Computed values

DFT-PBEsol predicts that Pd7InSb2As2 (space group C2/m) (remark: doubtful: it relaxed to a cell whose proportions differ from the given one's by over 8%) has a D(E) averaged from about 0.4 eV below to about 0.4 eV above EF of 0.343 states/eV per atom. DFT (r2SCAN) gives Y3In3Se2S4 (space group P1, no. 1) (remark: doubtful: this method may have relaxed the cell to another structure than the given one) an average electron effective mass of 0.47 m_0. PET-MAD-S 1.6 (machine-learned potential) gives a neutral vacancy on the Zr sublattice (V_Zr) (site 2 of 2) in Zr3Pd12In (space group P4/mmm, no. 123) (32-atom simulation cell, with respect to the elemental phases) an E_form of 4.1 eV. optB88-vdW gives ZnCr2Te4 (space group Fd-3m) a D(E) averaged from about 0.4 eV below to about 0.4 eV above EF of 0.225 states/eV per atom, a spin polarization near the Fermi level of 69.55 % and a maximum site-projected spin moment of 3.291 Bohr magnetons. DFT (r2SCAN) predicts that a Pd-for-Ta substitution (Pd_Ta) in orthorhombic LaTaO4 (dopant: Pd, 25%) (remark: doubtful: the cells may be in different spin or electronic states, so their differences needn't come from the stated change) has a maximum site-projected spin moment of 0.555 Bohr magnetons. DFT (r2SCAN) gives La4InSnGe4 (space group P4/m) an atomic volume of 26 A^3/atom. DFT-PBEsol gives a (110)-oriented slab of W6Ag (film thickness ~8 Å, {521}-oriented with respect to the parent cubic axes, Ta in place of the outermost W) a work function Φ of 3.8 eV. DFT (LDA) predicts that cubic antiperovskite Ba3SnO has an atomic volume of 30 A^3/atom. When Ba3SnO (Pm-3m) is measured, the volume is 32.34 Å³/atom (diffraction).